Simulation summary

hexagonal Sc2Co3Ir3B4 in P6/mmm, superlattice with 2/2 periodicity | PET-OMat-S (machine-learned potential) | cell volume per atom 11.8 Å^3/atom
trigonal HfNiAuAl in P-3m1 | PET-OMat-S (machine-learned potential) | E_f -0.59 eV per atom
MgZnO2 in P4/nmm, 2 + 2 superlattice | PBEsol | ρ 5.292 g/cm3 | avg. NN distance rNN 2.106 Å | lattice parameter a 3.002 Å | c-axis length 8.476 Å | average distance from Mg to its 6 nearest neighbors 2.116 Å | average distance from Zn to its 6 nearest neighbors 2.127 Å
monoclinic Ca2MoSeO8 in P2/c, superlattice with 2/2 periodicity | HSE06 | directionally averaged hole effective mass (harmonic mean) 2.440 m₀
cubic ZrMnCoSn in F-43m | rev-vdW-DF2 | electronic DOS in a window of about ±0.4 eV centered on the Fermi energy 0.827 states/eV per atom
monoclinic AgAuAl2 in Pm, superlattice with 1/1 periodicity | r2SCAN-L | electronic DOS in a window of about ±0.4 eV centered on the Fermi energy 0.233 states/eV per atom
monoclinic Sc2AlGaN4 in Pm, superlattice with 3/3 periodicity | r2SCANh | strong-absorption onset (α = 10 μm⁻¹) 4.786 eV | reflectance R at λ = 589 nm 17.95 % | n(589 nm) 2.470 | k at 589 nm 0.000 | n(193 nm) 3.173 | k at 193 nm 1.815
rhombohedral FeCoRuGe in R-3m, superlattice with 2/2 periodicity | HISS | net magnetization 1.27 μB per atom [experimental value: FeCoRuGe (F-43m): saturation moment per atom = 1.25 μB (5 K, isothermal magnetisation)]